crystal; space group; case; functional; remark; result; measured
trigonal BaSr₂MgSi₂O₈; P3̄m1; sulfur replacing oxygen (6-fold site), substitution level 1/24; DSH; -; "calculated widest gap near the Fermi level 7.750 eV; calculated gap between filled and empty levels 7.750 eV"; -
monoclinic Co₂Pt₂NiAl; C2/m; -; DFT (PBEsol); -; "longitudinal speed of sound in a polycrystal 5.115 km/s; transverse speed of sound in a polycrystal 2.605 km/s; elastic Debye temperature 374.5 K"; -
triclinic Be₂H₃BO₅; P1; free-standing 2D crystal, 3-layer; optPBE-vdW; doubtful; work function 2.8 eV; -
β-SrHN; -; (010) surface, film thickness 3.9 Å; hybrid DFT (HSE06); -; ionization energy 3.6 eV; -
SrMnPdAs2; I-4m2; -; DFT (r2SCAN); -; volume 21 Å³/atom; -
stibnite antimony(III) sulfide; -; selenium replacing sulfur (3-fold site), substitution level 1/24; HSE06+D3(BJ); -; "calculated widest gap near the Fermi level 1.797 eV; calculated gap between filled and empty levels 1.797 eV"; undoped Sb2S3 (orthorhombic stibnite, Pnma): band gap = 1.7 eV (single crystal, optical absorption)
triclinic Sn₂Si₄C₃Ge₃; P1; neutral carbon vacancy (next to 3 Si), 24 atoms per supercell; r2SCAN+SOC; -; density of states within about 0.4 eV of the Fermi level 0.181 states/eV per atom; -
monoclinic AuZn₅; P2₁/m; (100) surface, film thickness 7.7 Å; DFT (r2SCAN); -; density of states within about 0.2 eV of the Fermi level 0.343 states/eV per atom; -